First-principles data

CrB-type CaSi (space group Cmcm) by PBE -> volume 23.8 Å³/atom; vs experimental value: volume 24.22 Å³/atom (diffraction)
CuPt-ordered GaInSb$_{2}$ by MACE-MPA-0 (machine-learned potential) -> transverse speed of sound in a polycrystal 1.972 km/s, elastic Debye temperature 204.4 K
Cd3SeTe2 (space group P3m1), -1.2% uniaxial strain along [0001] by LDA -> lowest optical phonon at the zone centre (negative if imaginary) 28.53 cm⁻¹
CsSrBrCl2 (space group P4/mmm) by PET-MAD-S 1.6 (machine-learned potential) -> elastic constant C44 5.89 GPa
MoW$_{3}$S$_{6}$Se$_{2}$ (space group Imm2), +1% (010) biaxial strain by PBE+D3(BJ) -> mean electron effective mass 0.56 m_e
Pb$_{6}$S$_{5}$Se (space group C2/m), -1.5% (001) biaxial strain by revTPSS -> calculated band gap 0.15 eV
PbTi$_{2}$CN$_{2}$ (space group P3m1) by MACE-MPA-0 (machine-learned potential) -> elastic constant C44 0.91 GPa
ZrHf$_{4}$N$_{5}$ (space group R$\bar{3}$m), under 6 GPa by PBEsol -> change in volume -1.987 %
GaLiO$_{2}$ (space group P4$_{1}$2$_{1}$2) by HSE06@PBE -> calculated band gap 5.05 eV; vs experimental value: GaLiO2 (orthorhombic, Pna21): band gap 5.6 eV
Sn$_{2}$SSe$_{3}$ (space group C2) by PBE (remark: doubtful: it relaxed to a cell whose proportions differ from the given one's by over 8%) -> hole mass (harmonic mean over directions) 0.626 m_e
Pd4GeSi (space group P-6m2) by PBEsol -> density of states within about 0.2 eV of the Fermi level 0.472 states/eV per atom
In$_{2}$AgNiPd (space group P3m1), +1.5% (0001) biaxial strain by MACE-MPA-0 (machine-learned potential) -> energy relative to the unstrained cell 4.445 meV/atom, mean in-plane stress, positive in tension 2.473 GPa
Bi$_{2}$TaScCl$_{2}$ (space group P2/m) by r²SCAN+D3(BJ) -> density of states within about 0.2 eV of the Fermi level 0.378 states/eV per atom
Ti$_{2}$SrSnO$_{6}$ (space group Amm2) by PBEsol -> calculated smallest direct gap 1.802 eV
VWO$_{4}$ (space group Pmn2$_{1}$), +3% biaxial strain parallel to (010), zero out-of-plane strain by PBE -> density of states within about 0.4 eV of the Fermi level 0.447 states/eV per atom, spin polarisation near the Fermi level 42.23 %, largest spin moment on one atom 1.706 μB, mean in-plane stress, positive in tension 11.30 GPa
hcp Cu, +1.2% (11$\bar{2}$0) biaxial strain by PBEsol -> density of states within about 0.2 eV of the Fermi level 0.326 states/eV per atom, mean Fermi velocity 9.616 10⁵ m/s, mean in-plane stress, positive in tension 3.053 GPa